Computed values

GeH3BCl5PSi (P21/m), at 1 GPa by r2SCAN+rVV10 => calculated minimum direct band gap 3.125 eV
tetragonal B$_{4}$P$_{3}$As (I$\bar{4}$2m), -1% uniaxial strain along [001] by DD-RSH-CAM => calculated minimum direct band gap 1.874 eV
tetradymite (Bi2Te2S) (R-3m) by GW (G0W0 from r2SCAN) => calculated minimum direct band gap 0.726 eV [experiment: band gap 0.22 eV (polycrystal, from the Seebeck coefficient against temperature)]
monoclinic C$_{4}$H$_{6}$N$_{6}$O$_{3}$ (C2/c) by HSE06+D3 => calculated minimum direct band gap 3.444 eV
triclinic C$_{10}$H$_{8}$Cl$_{2}$F$_{2}$N$_{2}$Pt (P$\bar{1}$), at 1.5 GPa by HISS => calculated minimum direct band gap 4.262 eV
trigonal Hg$_{2}$Cd$_{4}$S$_{3}$Se$_{3}$ (P3m1), +0.8% biaxial strain in the (0001) plane by B3LYP => calculated minimum direct band gap 1.228 eV
trigonal KAgPtF$_{6}$ (P312) by B3LYP => calculated minimum direct band gap 4.438 eV, median optical transition energy 10.77 eV
AgC5N6H3 (P21/c), +2.4% uniaxial strain along [001], other dimensions held by r²SCAN => calculated minimum direct band gap 2.035 eV